Computed values

C2 Si1 Ti1 (space group P63mc, hexagonal) (+1.5% biaxial strain in the (0001) plane) was studied in LDA, where its effective mass of electrons equals 0.38 m_e.
Within r2SCAN, Sc1 Se2 Tl1 (space group R-3m, rhombohedral) (-1.2% uniaxial strain along [0001]) is found to have a computed E_g^dir of 1.312 eV.
A 2D sheet of Hf2 S3 Se3 Ti1 (+3% biaxial strain in its plane) was studied in PET-OMat-S+D3(BJ) (machine-learned potential) (remark: without LO-TO splitting), where its highest-frequency Γ mode without LO–TO splitting equals 303 cm-1.
CuPt-ordered InGaP2 (space group R3m) was studied in revPBE+D3(BJ) (remark: without LO-TO splitting), where its highest-frequency Γ mode without LO–TO splitting equals 363 cm-1. In experiments on InGaP2 (alloy, F-43m), the highest zone-centre phonon is 372 cm⁻¹ (infrared transmission).
K1 Nb1 S2 (space group P63/mmc, hexagonal) was studied in GW (G0W0 from PBEsol), where its computed energy band gap equals 1.2 eV.
Cu1 O2 Sn1 (space group P4mm, tetragonal) (on the lattice of SnCdO2) was studied in PBE+D3(BJ) (remark: doubtful), where its density of states within about 0.2 eV of the Fermi energy equals 0.532 states/eV per atom.
Within PBE, VWN2Se2 (space group P4/mmm) (-1.5% biaxial strain in the (001) plane) is found to have a magnetic moment of 0.2 μB/atom.
Within PBEsol, PbC (space group R-3m) is found to have a heat of formation of 1.0 eV atom⁻¹.
Within PET-OMat-S (machine-learned potential), Pb4 S2 Te3 Zn1 (space group Cm, monoclinic) is found to have a heat of formation of -0.4 eV atom⁻¹.
Within B3LYP, ordered Ga0.5Al0.5N (space group P3m1, trigonal) (-3% biaxial strain in the (0001) plane) is found to have a computed E_g^dir of 4.601 eV.
Within r2SCAN+rVV10, Ru (space group Fm-3m, cubic) is found to have a bulk modulus K of 341 GPa. As measured, Ru (P63/mmc) has a bulk modulus of 310.6 GPa (single crystal, 298 K, Reuss value from single-crystal elastic constants).
C1 Si7 (space group Amm2, orthorhombic) (+2.4% biaxial strain in the (100) plane) was studied in r2SCAN, where its longest C bond length in the first coordination shell equals 2.135 Å and its strain component in the direction normal to (100) equals -1.084 %.
Al6 Nb1 W1 (space group P4/mmm, tetragonal) (at 8 GPa) was studied in rev-vdW-DF2, where its V/N equals 15 Å³/atom.
Within SevenNet-l3i5+D3(BJ) (machine-learned potential), 6H-SiC (started as P63mc) is found to have a heat of formation of -0.3 eV atom⁻¹. In experiments on SiC (P63mc), the formation enthalpy is -65.2 kJ/mol, or -0.338 eV/atom (6H, 298 K).
Na2InCrO4 (space group C2/m) was studied in MACE-MPA-0 (machine-learned potential), where its V/N equals 12 Å³/atom.
Ni2GeSi (space group Pmc21) was studied in PBE, where its longest Si bond length in the first coordination shell equals 2.777 Å.
Cu1 Na1 O1 (space group I4/mmm, tetragonal) (+3% uniaxial strain along [100]) was studied in PBE, where its computed energy band gap equals 1.2 eV.
Within PET-OMat-S (machine-learned potential), Zr2MoRh3 (space group R-3m) is found to have a V/N of 17 Å³/atom.
Within LDA, Cd1 Cl2 (space group R-3m, rhombohedral) is found to have a V/N of 23 Å³/atom. When it is measured, the volume is 24.94 Å³/atom (diffraction).
Within PBE, InAlAsP (space group P3m1) is found to have a mass per unit volume of 4.135 g/cc, an average nearest-neighbor distance ⟨d_NN⟩ of 2.500 Å, a cell parameter a of 4.108 Å, a c of 6.806 Å and an average distance from the P site to its 4 nearest neighbors of 2.499 Å.
ordered PbTe0.75Se0.25 (space group P-43m, cubic) was studied in HSE06+D3(BJ), where its computed E_g^dir equals 1.078 eV.
Ge4S2SeTe (space group Pm) (-1% biaxial strain in the (001) plane) was studied in rev-vdW-DF2, where its V/N equals 23 Å³/atom.
Within HSE06@PBE, Br1 P1 Si1 (space group Ima2, orthorhombic) is found to have a computed E_g^dir of 1.946 eV.
Within PBE+D3(BJ), Ge1 S2 Se2 Sn1 (space group P3m1, trigonal) is found to have a heat of formation of -0.3 eV atom⁻¹.
Within PET-OMAD-S (machine-learned potential), Ag2 Cu3 In1 Sn2 (space group Pm, monoclinic) (+1% biaxial strain in the (100) plane) is found to have a V/N of 18 Å³/atom.
Within PBEsol, Cr1 Mo1 Si2 (space group P21, monoclinic) (-1.6% biaxial strain in the (001) plane) is found to have a density of states within about 0.2 eV of the Fermi energy of 0.884 states/eV per atom, a ΔE vs. the undeformed cell of 9.060 meV per atom and a mean in-plane normal stress in the tension-positive convention of -6.974 GPa.
Within rev-vdW-DF2, Br2 Hf1 Mn1 O2 (space group Pmm2, orthorhombic) (+3.6% uniaxial strain along [010]) (remark: doubtful) is found to have a hole effective mass (harmonic mean over directions) of 1.887 m_e.
Within PBE, a 2D sheet of Br1 N1 Sn1 (remark: without LO-TO splitting) is found to have a highest-frequency Γ mode without LO–TO splitting of 712 cm-1.
ordered SnS0.5Se0.5 (space group R-3m, rhombohedral) was studied in PBE, where its second-order elastic constant C44 equals 43.79 GPa, its ν (Hill average) equals 0.255, its longitudinal sound velocity v_l (polycrystalline) equals 4.070 km s⁻¹, its polycrystalline transverse sound velocity equals 2.336 km s⁻¹ and its elastic-constant Debye temperature T_D equals 259.5 K.
Within LDA, AlYO3 (space group P3m1) is found to have a second-order elastic constant C13 of 77.35 GPa, a second-order elastic constant C33 of 93.97 GPa, a second-order elastic constant C44 of 66.04 GPa, a ν (Hill average) of 0.376, a longitudinal sound velocity v_l (polycrystalline) of 5.742 km s⁻¹ and a polycrystalline transverse sound velocity of 2.560 km s⁻¹. Experimentally, AlYO3 (perovskite structure, Pnma) has a longitudinal speed of sound of 8.12 km/s (polycrystal) and a transverse speed of sound of 4.57 km/s (polycrystal).
ordered Sn0.5Si0.5O2 (space group P63, hexagonal) (at 12 GPa) was studied in PBE, where its V/N equals 16 Å³/atom.
Within PET-MAD-S 1.6 (machine-learned potential), fluorite-type LuH2 (space group Fm-3m, cubic) is found to have a longitudinal sound velocity v_l (polycrystalline) of 4.685 km s⁻¹, a polycrystalline transverse sound velocity of 3.046 km s⁻¹ and an elastic-constant Debye temperature T_D of 457.4 K. As measured, it has a Debye temperature of 361 K.